DFT results

Q: What does r2SCAN meta-GGA give for a La_Y center (17-fold site) in Ag₃Ga₈Y₃ (space group C2/m) (1/6 substitution)?
A: The electronic density of states near the Fermi level (within about 0.4 eV) is 0.264 states/eV per atom.

Q: What does vdW-DF3-opt2 give for Hf3Zr3C4N2 (space group P-3m1)?
A: The electronic density of states near the Fermi level (within about 0.4 eV) is 0.194 states/eV per atom.

Task: estimate the DFT-LDA result for V substituting for Zr in ZrTiTe4 (space group P2/m) (1 in 4).
Answer: electronic density of states near the Fermi level (within about 0.4 eV) 0.499 states/eV per atom, degree of spin polarisation around E_F 19.66 %, net magnetic moment of the simulation cell (spin only) 1.847 Bohr magnetons and maximum site-projected spin moment 1.616 Bohr magnetons

Task: estimate the r2SCAN meta-GGA result for a neutral Y_Mg center (next to 10 Mg, 1 Mn and 1 Y) in Mg₁₄MnY (space group P-6m2) (32-atom supercell).
Answer: electronic density of states near the Fermi level (within about 0.4 eV) 0.504 states/eV per atom, degree of spin polarisation around E_F -7.61 %, net magnetic moment of the simulation cell (spin only) 8.624 Bohr magnetons and maximum site-projected spin moment 4.159 Bohr magnetons

Task: estimate the r2SCAN meta-GGA result for an Ag_Au center (next to 8 Au and 4 Nb) in Au₃Nb (space group P4/mmm) (1/24 substitution).
Answer: electronic density of states near the Fermi level (within about 0.4 eV) 0.516 states/eV per atom

Q: What does r2SCAN+rVV10 give for BaFeP₂Rh (space group I-4m2)?
A: The electronic density of states near the Fermi level (within about 0.4 eV) is 0.437 states/eV per atom.

Task: estimate the MVS result for Sb substituting for Sn (site 3 of 3) in Sn5Te7 (space group P-3m1) (5% Sb).
Answer: electronic density of states near the Fermi level (within about 0.4 eV) 0.414 states/eV per atom

Task: estimate the r2SCAN+rVV10 result for C₂CrN₃Ti₄ (space group R3m).
Answer: electronic density of states near the Fermi level (within about 0.4 eV) 0.269 states/eV per atom, degree of spin polarisation around E_F -16.74 % and maximum site-projected spin moment 2.411 Bohr magnetons

Q: What does N12 give for a Cl_Se center (next to 1 Ca and 5 La) in CaLa₄Se₅ (space group I4/m) (1/15 substitution)?
A: The electronic density of states near the Fermi level (within about 0.4 eV) is 0.866 states/eV per atom.

Q: What does r2SCAN meta-GGA give for a Mo_Nb center (site 2 of 2) in C₇Nb₂Si₃Ti₂ (space group Cm) (1/6 substitution)?
A: The electronic density of states near the Fermi level (within about 0.4 eV) is 0.297 states/eV per atom.

Task: estimate the DFT (PBEsol) result for a Si_As center (next to 1 Al and 3 Ga) in Al₄As₃Ga₂N₃ (space group P3m1) (1/9 substitution).
Answer: electronic density of states near the Fermi level (within about 0.4 eV) 0.131 states/eV per atom

Q: What does DFT-LDA give for perovskite FeO₃Sr?
A: The electronic density of states near the Fermi level (within about 0.4 eV) is 0.247 states/eV per atom, the degree of spin polarisation around E_F is -31.04 % and the maximum site-projected spin moment is 2.623 Bohr magnetons.
In the lab, FeO3Sr (Pm-3m) shows an ordered moment of 2.96 μB (cubic perovskite, single crystal, for Fe, 2 K, single-crystal neutron diffraction).